Simulation summary

formula  space group  case  functional  remark  mean atomic volume [A^3/atom]  measured
RhTeCl  C2/m  -  SevenNet-l3i5+D3(BJ) (machine-learned potential)  -  22.5  -
AlSCl  P21/m  -  PET-OMat-S+D3(BJ) (machine-learned potential)  -  24.0  -
Ag2ZnSnS4  I-42m  at 6 GPa  PET-OMAD-S (machine-learned potential)  -  20.6  -
Sr4O3  R-3m  at 4 GPa  DFT (PBEsol)  -  19.5  -
Nb7Ni  R-3m  -  DFT (PBEsol)  -  16.7  -
NiAs-type VS  -  at 2.5 GPa  AM05  -  12.5  VS (P63/mmc) at ambient pressure: volume 14.21 Å³/atom (diffraction)
TiCu4Al3  P4/mmm  -  PET-OMat-S (machine-learned potential)  doubtful: it relaxed to a cell whose proportions differ from the given one's by over 8%  13.6  -
Pd2CuGa  P4/mmm  -0.8% biaxial strain in the (001) plane  DFT (r2SCAN)  -  13.7  -
Sn6H18F2N2Pd  C2/m  -  rVV10  -  15.1  -
ZrCrSb  Pnma  -  SevenNet-l3i5 (machine-learned potential)  -  19.2  -
NiCu10Al3  P3m1  at 8 GPa  EAM (force field)  -  11.7  -
Sc3Ir2Ag3  P-62m  -  hybrid DFT (HSE06)  -  18.5  -
Ti4PtGa  I422  +1.6% biaxial strain in the (110) plane  DFT (r2SCAN)  -  16.8  -
Sb2Te3  R-3m  -  r2SCAN+D3(BJ)  -  31.5  -
Hf2V  C2/m  -  DFT (PBEsol)  -  18.6  -
LiSc2BiO6  R3  R3 order with 25% unlike pairs  hybrid DFT (HSE06)  -  11.8  -